Q: What does r2SCAN meta-GGA give for tetragonal FeF$_4$ (iron tetrafluoride) in I4/mmm?
A: The computed band gap is 1.26 eV.

Q: What does r2SCAN meta-GGA give for cubic Cd$_3$Sc$_2$Si$_3$O$_{12}$ in Ia$\bar{3}$d?
A: The volume is 11.4 Å³ per atom.

Q: What does r2SCAN meta-GGA give for hexagonal CeMgPt in P$\bar{6}$2m?
A: The computed band gap is 0.00 eV.

Task: estimate the r2SCAN meta-GGA result for tetragonal Li$_5$Mg$_2$Cd$_3$P$_5$ in I$\bar{4}$m2.
Answer: formation energy -0.70 eV per atom

Task: estimate the PBEsol+DMFT at 600 K with a fixed double counting, paramagnetic result for orthorhombic FeCoIr$_2$ in Pmma (double counting: fixed, kelvin: 600).
Answer: paramagnet's gap by DMFT 0.0 eV, mass enhancement by DMFT 2.6, electronic heat capacity coefficient γ by DMFT, per formula unit 35.9 mJ/(mol K²), paramagnet's largest lasting local moment along one axis by DMFT 1.9 μB and largest instantaneous local moment along one axis by DMFT 2.45 μB

Task: estimate the r2SCAN meta-GGA result for LiNbO3-type FeInO3 in R3c.
Answer: volume 11.3 Å³ per atom
In experiments on FeInO3 (P63/mmc), the volume is 11.67 Å³/atom (296 K, diffraction).

Q: What does r2SCAN meta-GGA give for Sr2CuMnO5 in P42/mmc?
A: The largest atomic moment is 2.58 μB, the magnetisation is 0.00 T, the size of the spin polarisation at Fermi level is 0.0 % and the lead of parallel spins over the best other order is -36.6 meV per magnetic atom.

Task: estimate the GGA-PBE result for monoclinic Y$_2$WO$_6$ (yttrium oxytungstate) in P2$_1$.
Answer: density 6.22 g/cm³, energy above competing phases 15 meV/atom and cohesive energy 6.98 eV/atom
In experiments on Y2WO6 (P21/m), the density is 6630 kg/m³, or 6.63 g/cm³.

Q: What does GGA-PBE give for tetragonal Tb$_5$Pt$_2$Bi in I4/mcm?
A: The volume is 26.7 Å³ per atom.

Q: What does r2SCAN+rVV10 give for tetragonal SrYCuCoO$_5$ in P4mm?
A: The computed band gap is 0.50 eV.

Task: estimate the r2SCAN meta-GGA result for hexagonal MoN (molybdenum mononitride) in P6$_3$/mmc.
Answer: formation energy -0.31 eV per atom
When MoN (phase not stated) is measured, the formation enthalpy is -70 kJ/mol.

Task: estimate the r2SCAN+rVV10 result for cubic Li$_2$AuSb in F$\bar{4}$3m.
Answer: bulk modulus 64 GPa

Q: What does r2SCAN+U give for Ba2CoRuO6 in C2/m?
A: The net magnetic moment is 0.00 μB per atom.

Task: estimate the r2SCAN+rVV10 result for beta-hafnium nitride bromide.
Answer: formation energy -1.95 eV per atom

Task: estimate the r2SCAN meta-GGA result for hexagonal Hf$_2$Zr$_2$Al$_3$ in P6/mmm (spin-paired calculation).
Answer: formation energy -0.49 eV per atom

Q: What does r2SCAN meta-GGA give for monoclinic LiLuO$_2$ in C2/m?
A: The volume is 11.6 Å³ per atom.

Task: estimate the HSE06 with 15% exact exchange result for orthorhombic SrCdSb$_2$ in Imm2 (share: 15).
Answer: band gap by HSE06 with 15% exact exchange 0.08 eV

Q: What does r2SCAN meta-GGA give for tetragonal Rb$_2$LiNiF$_6$ in I4/mmm?
A: The density is 4.35 g/cm³, the energy above competing phases is 28 meV/atom and the cohesive energy is 3.99 eV/atom.

Task: estimate the r2SCAN meta-GGA result for LiEuAs in Pnma.
Answer: net magnetic moment 2.33 μB per atom

Q: What does r2SCAN meta-GGA give for NaInS2 in R-3m?
A: The density is 4.00 g/cm³, the energy above competing phases is -72 meV/atom and the cohesive energy is 3.45 eV/atom.

Task: estimate the HSE06 hybrid DFT result for orthorhombic KSrBi in Pnma.
Answer: computed least direct gap 1.27 eV

Q: What does r2SCAN meta-GGA give for tetragonal CsAuO$_2$ in I4$_1$/amd?
A: The electronic permittivity by r2SCAN is 3.13.

Q: What does r2SCAN meta-GGA give for tetragonal NiPd$_3$Be in P4mm (remark: the magnetic order is undecided)?
A: The net magnetic moment is 0.00 μB per atom.

Task: estimate the r2SCAN meta-GGA result for tetragonal Na$_7$BaUP in P4/nmm.
Answer: size of the spin polarisation at Fermi level 23 %

Q: What does HSE06 hybrid DFT give for tetragonal RbBr$_3$ (rubidium tribromide) in P4/mmm?
A: The computed least direct gap is 2.37 eV.

Task: estimate the HSE06 hybrid DFT result for monoclinic ZnSiTe$_3$ in C2/m.
Answer: computed least direct gap 1.43 eV

Q: What does r2SCAN+rVV10 give for monoclinic Li$_2$RuH$_8$ in Cm?
A: The net magnetic moment is 0.00 μB per atom.

Q: What does GGA-PBE give for BaCeTi2O6 in P4/mmm?
A: The net magnetic moment is 0.11 μB per atom.

Q: What does r2SCAN meta-GGA give for hexagonal CaNi$_2$Si in P6$_3$/mmc?
A: The net magnetic moment is 0.00 μB per atom.

Task: estimate the r2SCAN meta-GGA result for Li4YbAs2 in R-3m (remark: the magnetic order is undecided).
Answer: largest atomic moment 0.08 μB, magnetisation 0.01 T, size of the spin polarisation at Fermi level 77 % and lead of parallel spins over the best other order 1 meV per magnetic atom

Task: estimate the r2SCAN+rVV10 result for monoclinic KNaCoO$_3$ in P2$_1$.
Answer: volume 15.7 Å³ per atom

Task: estimate the r2SCAN+U+rVV10 result for monoclinic Mn$_2$F$_5$ in P2$_1$.
Answer: computed least direct gap 1.21 eV